Simulation summary

Crystal	Space group	System	Method	Remark	Result	expt.
orthorhombic BaCo$_{2}$CN	Fmmm, no. 69	biaxially strained by +3% in the (001) plane	DFT (PBEsol)	-	lattice constant a 8.800 Å; lattice constant b 8.852 Å; lattice constant c 8.837 Å; density 5.426 g/cm³; mean distance to the nearest neighbour 2.101 Å; shortest distance from Ba to its first shell of neighbours 3.212 Å	-
rhombohedral InGaZnO$_{4}$	R3m, no. 160	-	PBE+D3(BJ)	-	volume 12.1 Å³ per atom	-
orthorhombic GeC$_{2}$O$_{6}$	C222, no. 21	-	r2SCAN meta-GGA	-	volume 10.5 Å³ per atom	-
SnCu3O4	P3m1	-	DFT (PBE)	-	density of states within about 0.2 eV of the Fermi level 0.835 states/eV per atom	-
monoclinic Cd$_{3}$Zn$_{2}$S$_{3}$Se$_{2}$	Cm, no. 8	-	r2SCAN meta-GGA	-	formation energy -0.82 eV per atom	-
trigonal ZnS	P3m1, no. 156	-	DFT (PBE)	-	hole mass (harmonic mean over directions) 0.380 m_e	ZnS (phase not stated): hole mass 0.59 m_e
Zr3Si3N8	R3	-	PET-OMat-S+D3(BJ) (machine-learned potential)	-	elastic constant C44 73.65 GPa; Poisson's ratio (Hill average) 0.289; longitudinal speed of sound in a polycrystal 7.269 km/s; transverse speed of sound in a polycrystal 3.959 km/s; elastic Debye temperature 579.0 K	-
Sb$_{2}$SeTe$_{2}$	-	freestanding sheet	DFT (PBEsol)	-	electron affinity 4.29 eV	-
Pb5Si3C4	Pm	-	PET-OMat-S (machine-learned potential)	-	lowest optical phonon at the zone centre (negative if imaginary) 29.50 cm⁻¹	-
orthorhombic Ti$_{3}$CN$_{2}$	Immm, no. 71	biaxially strained by -1.6% in the (001) plane	GFN1-xTB (tight binding)	-	volume 9.3 Å³ per atom	-
fluorite CdF$_{2}$	Fm-3m, no. 225	biaxially strained by -2% in the (111) plane	DFT (PBE)	-	volume 13.7 Å³ per atom	unstrained CdF2 (Fm-3m): volume 13.03 Å³/atom (diffraction)
RuCo3Si8	Cmmm	-	DFT (PBEsol)	-	lattice constant a 7.577 Å; lattice constant b 10.95 Å; lattice constant c 3.783 Å; density 5.320 g/cm³; mean distance to the nearest neighbour 2.306 Å	-
As$_{2}$Se$_{3}$	-	freestanding sheet, uniaxial strain ε$_{xx}$ = +1.6%, x ∥ shortest lattice vector	HSE06@PBE	-	calculated smallest direct gap 2.503 eV	-
VCrCl$_{6}$	-	freestanding sheet, uniaxial strain of +1% in the sheet plane, transverse to the shortest primitive vector	HSE06 hybrid DFT	-	magnetic moment 0.62 μB per atom	-
tetragonal BeZn$_{3}$O$_{4}$	I-42m, no. 121	-	DFT (PBEsol)	-	formation energy -1.79 eV per atom	-
rhombohedral NiSnS$_{3}$	R3m, no. 160	-	r2SCAN+rVV10	-	density of states within about 0.2 eV of the Fermi level 0.464 states/eV per atom	-
rhombohedral Ca$_{3}$P$_{2}$O$_{8}$	R-3m, no. 166	-	DFT (PBEsol)	-	formation energy -2.98 eV per atom	Ca3P2O8 (β (low-temperature form), R3c): formation enthalpy -984.9 kcal/mol (298 K)
orthorhombic Cs$_{2}$Pd$_{2}$PtS$_{4}$	Fmmm, no. 69	-	r2SCAN meta-GGA	doubtful	electron effective mass 1.43 electron masses	-
rocksalt AlSb	Fm-3m, no. 225	-	DFT (PBEsol)	-	volume 23.2 Å³ per atom	AlSb (F-43m): volume 28.86 Å³/atom (diffraction)
YTaO4	P-4m2	-	DFT-LDA	-	calculated band gap 2.29 eV	YTaO4 (P2/c): optical gap 5.1 eV (at an unstated temperature, from absorption and luminescence, on a powder)
Ta2NbMoSe8	Imm2	+3.6% biaxial strain in the (010) plane	optB88-vdW	-	calculated band gap 0.00 eV	-
Tl5Bi3	I4/mcm	+1.5% uniaxial strain along [100]	DFT (PBEsol)	-	calculated band gap 0.00 eV	-
Pb2SSe	R-3m	-1.5% uniaxial strain along [1-100]	DFT (PBE)	-	volume 28.4 Å³ per atom	-
B20 RuSi	-	-	HSE06@PBE	-	calculated band gap 0.53 eV	band gap 0.31 eV (activated resistivity)